Simulation summary

compound; space group; system; functional; remark; highest zone-center phonon frequency [cm-1]; experiment
Ba4SrO5; I4/m; +3.38% shear strain between [110] and [001]; r²SCAN+D4; without LO-TO splitting; 311; -
aluminium nitride; P42/mnm; +2% isotropic strain within the (110) plane; DFT (r2SCAN); without LO-TO splitting; 806; AlN (F-43m): highest zone-centre phonon = 646 cm⁻¹ (film, infrared spectroscopic ellipsometry)
Sn3GeS2Se6; P3m1; uniaxial strain ∥ [1-100]: +2.4%, transverse dimensions constant; SevenNet-0+D3(BJ) (machine-learned potential); without LO-TO splitting; 269; -
CsCuSe; Cmcm; -; AM05; "doubtful: it relaxed to a cell whose proportions differ from the given one's by over 8%; without LO-TO splitting"; 338; -
Ba2PdAuP2; P-6m2; -; DFT (r2SCAN); without LO-TO splitting; 246; -
ordered W0.75Mo0.25Ta2; Immm; at a pressure of 16 GPa; hybrid DFT (HSE06); without LO-TO splitting; 242; -
CuSnGe2O6; R3; -; rVV10; without LO-TO splitting; 576; -
TiNbP2; P-3m1; -; DFT (r2SCAN); without LO-TO splitting; 391; -
Au3In; Pmmn; +1.5% biaxial strain in the (001) plane, other dimensions held; DFT (PBEsol); without LO-TO splitting; 144; -
manganese fluorotitanate; Fm-3m; -; DFT (r2SCAN); without LO-TO splitting; 640; -
CuBC4N4; P-43m; -; HSEsol; without LO-TO splitting; 2379; -
CaRhCoP2; I-4m2; shear strain of +4.5% between the [110] and [001] directions; DFT (r2SCAN); without LO-TO splitting; 366; -
half-Heusler MgCuSb; F-43m; -; DFT (PBEsol); without LO-TO splitting; 219; -
HfPdAgAl; F-43m; -; DFT (r2SCAN); without LO-TO splitting; 226; -
Mg2Zn2S3Te; Amm2; at 2 GPa; DFT (PBEsol); without LO-TO splitting; 402; -
yttrium monoaluminate; Imma; -3% axial strain in the [100] direction; r²SCAN+D3(BJ); without LO-TO splitting; 819; -
Rb4HgP2; R-3m; -; hybrid DFT (HSE06); without LO-TO splitting; 325; -
Ga4PAs2Sb; P-42m; -; DFT (PBEsol); without LO-TO splitting; 325; -
InGa5N3As3; P3m1; -; PET-MAD-S 1.6 (machine-learned potential); without LO-TO splitting; 626; -
AuCd; Pnma; constrained to the AuGa lattice; DFT (r2SCAN); without LO-TO splitting; 198; -
CaHgI2; R-3m; -; DFT (r2SCAN); without LO-TO splitting; 212; -
Na2TlInCl4; P2/m; on the lattice of Na2TlInBr4; DFT (r2SCAN); without LO-TO splitting; 143; -
MnAl2; P4/mmm; -; DFT (LDA); without LO-TO splitting; 408; -
WRuCoNi; Pmmm; +1% isotropic strain within the (001) plane; DFT (PBEsol); without LO-TO splitting; 265; -
Sc2In2Se5S; Cm; -; r²SCAN+D3(BJ); without LO-TO splitting; 305; -
GaAlAs2; P3m1; +1.5% biaxial strain in the (0001) plane; DFT (PBEsol); without LO-TO splitting; 348; -
AuGaTe2; I-42d; -; rev-vdW-DF2; without LO-TO splitting; 180; -
Mg2AgGaTe4; I-42m; +1.5% axial strain in the [001] direction; PET-OMAD-S (machine-learned potential); without LO-TO splitting; 259; -
LaPtIn3; I4mm; +2% biaxial strain in the (001) plane, other dimensions held; hybrid DFT (HSE06); without LO-TO splitting; 181; -
HfPtGe; P-62m; -; PET-MAD-S 1.6 (machine-learned potential); without LO-TO splitting; 250; -
Ni2CuGa3; P-3m1; -; hybrid DFT (HSE06); without LO-TO splitting; 222; -
4H-metallic silver; P63/mmc; -2% isotropic strain within the (0001) plane; GFN1-xTB (tight binding); without LO-TO splitting; 155; -